tetragonal rutile SnO2, external pressure of 10 GPa by rigid-ion Morse (force field) → cell volume per atom 11.5 A^3/atom; vs measured: SnO2 (P42/mnm) at ambient pressure: volume = 11.92 Å³/atom (diffraction)
AuCu2SbS4 (I-42m) by PET-MAD-S 1.6 (machine-learned potential) (remark: without LO-TO splitting) → highest-frequency Γ mode without LO–TO splitting 321 1/cm
tetragonal ordered CdS0.75Se0.25 (I4/mmm) by DFT-HSE06 (remark: without LO-TO splitting) → highest-frequency Γ mode without LO–TO splitting 245 1/cm
hexagonal BaZnSi (P-6m2) by PET-OMat-S (machine-learned potential) → B0 42 GPa
tetragonal Ca2WSeO8 (I-4) by DFT-PBEsol (remark: doubtful) → direction-averaged hole mass mh (harmonic mean) 4.149 mₑ
cubic Rh7Al (Fm-3m) by OFR2 → calculated band gap 0.00 eV
tetragonal Hf2Ge (I4/mcm), uniaxial [110] strain of -1% by OFR2 → calculated band gap 0.00 eV; vs measured: unstrained Hf2Ge (I4/mcm): band gap = 0 eV (metallic, no gap)
hexagonal GdCuO2 (P63/mmc) by HSE06+SOC → maximum site-projected spin moment 6.793 Bohr magnetons, magnitude of the largest atomic orbital magnetic moment 0.012 Bohr magnetons
orthorhombic SnGe2O6 (Ima2), at the lattice parameters of SnSi2O6 by MACE-MPA-0 (machine-learned potential) → lowest optical phonon frequency at Γ (imaginary shown as negative) -98.27 1/cm
monoclinic In3GaN2Sb2 (C2/m) by PET-OMat-S (machine-learned potential) → cell volume per atom 21.1 A^3/atom
hexagonal Mo2BGe (P63/mmc) by DFT-r2SCAN → E_form -0.24 eV atom⁻¹
rhombohedral LaCaPtAl (R3m) by DFT-r2SCAN → ρλ figure of merit for c-axis transport 90.21 10⁻¹⁶ Ω m²
rhombohedral ZrGe3Si2N8 (R-3m) by DFT-PBEsol → cell volume per atom 10.1 A^3/atom
tetragonal Ti3In2Al (P4/mmm) by rMS-RPBEl → average DOS within approximately ±0.2 eV of the Fermi level 0.823 states/eV per atom
tetragonal Ba3Lu2S6 (I4/mmm) by DFT-PBEsol → cell volume per atom 28.2 A^3/atom
delta-Al3Ni2 (P-3m1), +0.75% shear strain between [0001] and [11-20] by DFT-PBEsol → lowest optical phonon frequency at Γ (imaginary shown as negative) 202.4 1/cm
tetragonal HfPtGe2 (P4/nmm) by DFT-PBEsol → average DOS within approximately ±0.2 eV of the Fermi level 0.494 states/eV per atom, isotropic shear modulus μ (Hill approximation) 68.87 GPa, modulus of elasticity (Hill average) 178.7 GPa, second-order elastic constant C11 208.9 GPa, second-order elastic constant C12 130.4 GPa, second-order elastic constant C13 106.5 GPa
monoclinic CoPt2Ni (P2/m), (001)-plane biaxial strain: +1.2% by DFT-r2SCAN → magnetization M 0.85 Bohr magnetons per atom
InGa3AlSb5 (R3m), +2% biaxial strain in the (0001) plane by DFT-PBEsol → lowest optical phonon frequency at Γ (imaginary shown as negative) 29.42 1/cm
MgZnHgO3 (P2/m), +2% uniaxial strain along [001] by DFT-r2SCAN (remark: doubtful: two programs disagree under PBEsol) → calculated band gap 1.43 eV
tetragonal CaCuO2 (P4/mmm), uniaxial [100] strain of -2% by rev-vdW-DF2 → lowest optical phonon frequency at Γ (imaginary shown as negative) 123.2 1/cm
MgZr2Ir3 (P4/mmm) by DFT-r2SCAN → ρλ figure of merit for c-axis transport 74.54 10⁻¹⁶ Ω m²
trigonal Sr2TeBrCl (P3m1) by optB88-vdW → cell volume per atom 33.9 A^3/atom
pyrite-type GeO2 by DFT-r2SCAN (remark: without LO-TO splitting) → highest-frequency Γ mode without LO–TO splitting 715 1/cm; vs measured: GeO2 (rutile-type, P42/mnm): highest zone-centre phonon = 873 cm⁻¹ (300 K, micro-Raman spectroscopy)